First-principles data

Crystal & Space group & Case & Method & Result & lab value \\
\hline
Nb$_6$GaSn & Pm$\bar{3}$, no. 200 & - & PET-OMat-S (machine-learned potential) & mean atomic volume 18.2 Å3/atom & - \\
In$_2$GaPAs$_2$ & I$\bar{4}$m2, no. 119 & - & PBE & E$_{form}$ -0.27 eV per atom & - \\
WRuRhAl & P4mm, no. 99 & - & PBEsol & bulk modulus B$_0$ 263 GPa & - \\
CoAl$_5$ & P2/m, no. 10 & - & r2SCAN & lowest zone-centre optic mode frequency (negative when imaginary) 115.7 1/cm & - \\
inverse perovskite Ti$_3$InC & - & - & PBEsol & density of states N(E) averaged over approximately E$_F$ ± 0.2 eV 0.673 states/eV per atom; Drude ħω_p (rms average over x, y and z) 2.831 eV; orientation-averaged ρλ product 16.10 10⁻¹⁶ Ω m² & - \\
BaMg4 & I4/mmm & - & MACE-MPA-0 (machine-learned potential) & mean atomic volume 32.1 Å3/atom & - \\
Ni$_2$Ga$_3$ & P$\bar{3}$m1, no. 164 & - & PBE & density of states N(E) averaged over approximately E$_F$ ± 0.2 eV 0.281 states/eV per atom & - \\
ordered Ga$_{0.5}$Al$_{0.5}$Sb & P$\bar{4}$m2, no. 115 & at 4 GPa & PBEsol+D3(BJ) & mean atomic volume 26.3 Å3/atom & - \\
TiTaNb2C4 & I-4m2 & - & r2SCAN & lowest zone-centre optic mode frequency (negative when imaginary) 148.7 1/cm & - \\
cubic BAs & F-43m & -1.5% biaxial strain in the (001) plane & PBE+D4 & mean atomic volume 13.2 Å3/atom & unstrained BAs (F-43m): volume = 13.63 Å³/atom (diffraction) \\
cristobalite-type BPO$_4$ & I$\bar{4}$, no. 82 & +3% biaxial strain in the (100) plane, other dimensions held & GLLB-SC & hole effective mass m$_h$* harmonically averaged over directions 4.279 m₀ & - \\
NbTiN$_2$ & R3m, no. 160 & - & PET-MAD-S 1.6 (machine-learned potential) & elastic stiffness c44 44.27 GPa; ν$_{VRH}$ 0.406; longitudinal sound speed in the polycrystalline material 6.915 km/s; transverse elastic wave velocity in the polycrystal 2.749 km/s; elastic-constant Debye temperature T$_D$ 399.0 K & - \\
Nb & - & - & MS2 & mean atomic volume 18.1 Å3/atom & volume = 18.07 Å³/atom (diffraction) \\
ordered Sc$_{0.5}$In$_{0.5}$N & P$\bar{4}$m2, no. 115 & -1% biaxial strain in the (001) plane & PBEsol on HSE06 bands with spin–orbit coupling & mean mobility of electrons over crystal directions at room temperature 562.4 cm² V⁻¹ s⁻¹; directionally averaged electron mobility in the plane of the applied strain at room temperature 602.9 cm² V⁻¹ s⁻¹; electron mobility perpendicular to the strained plane at room temperature 481.5 cm² V⁻¹ s⁻¹; hole mobility μ$_h$ at room temperature (averaged over directions) 43.77 cm² V⁻¹ s⁻¹; mean in-plane hole mobility at room temperature (plane of strain) 39.40 cm² V⁻¹ s⁻¹; μ$_p$ normal to the strained plane at room temperature 52.50 cm² V⁻¹ s⁻¹ & - \\
rhombohedral BaTiO$_3$ & - & at 7.5 GPa & PET-OMAD-S (machine-learned potential) & mean atomic volume 12.1 Å3/atom & BaTiO3 (R3m) at ambient pressure: volume = 12.84 Å³/atom (diffraction) \\
B2 RhMg & - & - & r2SCAN & E$_{form}$ -0.47 eV per atom & - \\